With r2SCAN meta-GGA, we obtain for Y5Ir2In4 (space group Pbam) a V/N of 24.2 A^3/atom.
With r2SCAN meta-GGA, we obtain for orthorhombic AlTi6C4 (space group Pmma, no. 51) a V/N of 12.4 A^3/atom.
Calculations on rutile MgF2 (space group P4_2/mnm, no. 136) with r2SCAN meta-GGA yield a V/N of 10.8 A^3/atom. As measured, it has a volume of 10.73 Å³/atom (diffraction).
With r2SCAN meta-GGA, we obtain for cubic SnAlV6 (space group Pm-3, no. 200) (no spin) a V/N of 14.4 A^3/atom.
Calculations on rhombohedral KSbTe2 (space group R-3m, no. 166) with r2SCANh yield a V/N of 35.7 A^3/atom.
Calculations on NiAs-type TiAs with r2SCAN meta-GGA yield a V/N of 17.6 A^3/atom.
Calculations on monoclinic NbZr5C6 (space group C2/m, no. 12) with DFT-LDA yield a V/N of 12.2 A^3/atom.
Calculations on tetragonal MoSi (space group P4/nmm, no. 129) with r2SCAN meta-GGA yield a V/N of 13.9 A^3/atom.
Calculations on orthorhombic TiBi2O5 (space group Pnma, no. 62) with r2SCAN meta-GGA yield a V/N of 15.3 A^3/atom.
With r2SCAN meta-GGA, we obtain for trigonal IrGaSrO6 (space group P312, no. 149) a V/N of 13.7 A^3/atom.
Calculations on monoclinic Cu15AgSr8O16 (space group C2/m, no. 12) with HSE06 hybrid DFT yield a V/N of 14.9 A^3/atom.
Calculations on NaMg30AlO32 (space group P4/mmm) with r2SCAN meta-GGA yield a V/N of 9.3 A^3/atom.